Calculations on V_Te× (next to 3 Ge and 3 Sc) in a sheet of GeBiScTe₄ (28-atom supercell, referenced to the pure elements) with PBEsol yield a formation energy of 2.5 eV.
Calculations on Cd substituting for Sc (6-fold site) in ScGaO3 (Cm) (1 in 6) with PBE yield a net magnetic moment of the simulation cell (spin only) of 1 Bohr magnetons and a maximum atom-resolved spin moment of 0.174 Bohr magnetons.
Calculations on the (110) surface of Fe2CoAu (Pmmm) (4.3 Å film) with PBEsol yield an average DOS within approximately ±0.2 eV of the Fermi level of 1.061 states/eV per atom, a spin polarization near EF of -70.23 % and a maximum atom-resolved spin moment of 2.761 Bohr magnetons.
Calculations on the (10-11) surface of Li2ZrN2 (P-3m1) (7.5 Å film) with PBEsol yield a specific surface energy of 2.1 J/m^2.
Calculations on InAl3O6 (R3) with PBE yield a theoretical largest Eg near the Fermi energy of 3.543 eV and a theoretical E_gap (HOMO-LUMO) of 3.543 eV.
With PBE, we obtain for orthorhombic HfSnSi₂O₈ (Imm2) (remark: doubtful: it includes the strain energy of another functional's geometry) a SnSiO₄–HfSiO₄ mixing energy (I41md endmembers as reference) of 3.236 meV/atom.
Calculations on a thin film exposing the (0001) face of Al₃Ni₂ (t ≈ 10 Å, outermost Al atoms replaced with In) with PBEsol yield an average DOS within approximately ±0.2 eV of the Fermi level of 0.356 states/eV per atom.
Calculations on the (11-20) surface of Al2PSb (R3m) (12.4 Å film) with r2SCAN yield an average distance from each atom to its closest neighbor of 2.428 angstrom, a geometric slab thickness excluding atomic radii of 11.39 angstrom and a minimum distance between any two atoms of 2.317 angstrom.
Calculations on Fe_Pt in cubic Cs₂PtH₆ (Fm-3m) (1 in every 4 substituted) with PBEsol yield a cell length a of 8.827 angstrom, a ⟨d⟩ from the doped site to its 6 NNs of 1.598 angstrom and a volume change per atom of -0.765 %.
Calculations on a neutral Te vacancy in wurtzite MgTe (P63mc) (36-atom cell, Mg-rich) with PBE yield a formation energy of 1.9 eV.
With PBEsol, we obtain for Ga_Si in monoclinic ordered Ge₀.₅Si₀.₅O₂ (C2) (1 in every 6 substituted) a cell length a of 8.999 angstrom, a b lattice parameter of 5.074 angstrom, a c-axis length of 8.467 angstrom, a ⟨d⟩ from the doped site to its 4 NNs of 1.818 angstrom and a volume change per atom of 2.130 %.
With MACE-MPA-0 (machine-learned potential), we obtain for orthorhombic Ba₂BiSbO₄Cl₂ (Amm2) a Hill-averaged shear modulus GH of 16.59 GPa, a modulus of elasticity (Hill average) of 43.06 GPa, an ω_max(Γ) of the simulation cell of 555.9 cm⁻¹, a BaSbO₂Cl–BaBiO₂Cl mixing energy (Cmcm endmembers as reference) of 2.004 meV/atom, a ν_VRH of 0.298 and an aggregate compressional wave velocity VP of 3.264 km s⁻¹.
Calculations on monoclinic ZrVS₄ (Pc) with MACE-MPA-0 (machine-learned potential) yield a Hill-averaged shear modulus GH of 29.05 GPa, a modulus of elasticity (Hill average) of 78.14 GPa, an ω_max(Γ) of the simulation cell of 324.5 cm⁻¹, a ν_VRH of 0.345, an aggregate compressional wave velocity VP of 5.457 km s⁻¹ and a shear sound speed (polycrystalline) of 2.657 km s⁻¹.
Calculations on cubic Sr₂HfSiO₆ (Fm-3m) with MACE-MPA-0 (machine-learned potential) yield a V/N of 12 Å³/atom.
Calculations on a neutral C interstitial in Na2Sr2CS (P-6) (36-atom cell) with PBEsol yield a theoretical E_gap (HOMO-LUMO) of 0.000 eV.
Calculations on Ni7Sn4 (P-6m2) with PBE yield an average DOS within approximately ±0.4 eV of the Fermi level of 0.596 states/eV per atom.
Calculations on monoclinic In₄Ga₆ScAlN₁₂ (Cm) with GFN1-xTB (tight binding) yield a shear sound speed (polycrystalline) of 2.604 km s⁻¹ and a ΘD (elastic) of 361.8 K.
With PBEsol, we obtain for the (11-20) surface of CdHgSeTe (R3m) (8.9 Å film) a conduction band minimum below the vacuum level of 4.5 eV.
Calculations on the (11-20) surface of HfZrCN (R3m) (9.8 Å film) with SevenNet-l3i5 (machine-learned potential) yield a specific surface energy of 2.6 J/m^2.
With PBEsol, we obtain for the (100) surface of CrCoCu (Imm2) (5.0 Å film) (remark: doubtful) an average DOS within approximately ±0.2 eV of the Fermi level of 1.082 states/eV per atom.
Calculations on a 2D form of orthorhombic TaMoS₄ (Pmmn) (1 ML) with PBE+D3(BJ) yield a formation energy per atom of -1.0 eV per atom.
Calculations on the (010) surface of Sn3SeTe2 (C2/m) (6.6 Å film) with r2SCAN yield a specific surface energy of 0.5 J/m^2.
With CHGNet 0.3.0 (machine-learned potential), we obtain for a (11-20) slab of 2H-CuScO₂ (6.4-Å-thick slab) a specific surface energy of 0.7 J/m^2.
Calculations on trigonal YSc₂N₃ (P-3m1) with PET-OMat-S (machine-learned potential) yield a lowest ω_opt(Γ) (< 0 if imaginary) of 143.6 cm⁻¹.
Calculations on V_Co× (site 1 of 2) in α-Co₂Si (24-atom supercell, Si-rich conditions) with PBE yield a formation energy of 0.4 eV.
Calculations on a thin film exposing the (10-10) face of MnBi (t ≈ 11 Å, outermost Bi atoms replaced with As) with PBEsol yield a magnetic moment per atom of 1.8 μB per atom.
Calculations on a (11-20) slab of hexagonal-diamond Ge (P6₃/mmc) (6.0-Å-thick slab passivated with hydrogen) with HSE06 yield a theoretical smallest valence-to-conduction band gap at the same k-point of 3.039 eV.
In experiments on CdV2O6 (C2/m), the volume is 12.01 Å³/atom (diffraction). Calculations on monoclinic CdV₂O₆ (C2/m) with PBEsol yield a V/N of 14 Å³/atom.
With RPBE, we obtain for La_Sr (12-fold site) in Ruddlesden–Popper Sr₃Ti₂O₇ (I4/mmm) (1 in every 12 substituted) (remark: doubtful: the moment doesn't fit the electron count, so bands are partly filled on this k-mesh) a net magnetic moment of the simulation cell (spin only) of 0.553 Bohr magnetons and a maximum atom-resolved spin moment of 0.063 Bohr magnetons.
With PBE, we obtain for W2CrN3 (P1) a V/N of 10 Å³/atom.
Calculations on the (0001) surface of InCu3O2 (R-3m) (9.8 Å film) with PBE yield a conduction band minimum below the vacuum level of 4.2 eV.
With PW91, we obtain for a (100) slab of tetragonal KCoMnAs₂ (I-4m2) (7.6-Å-thick slab) an average DOS within approximately ±0.2 eV of the Fermi level of 0.377 states/eV per atom, a spin polarization near EF of 9.22 % and a maximum atom-resolved spin moment of 3.415 Bohr magnetons.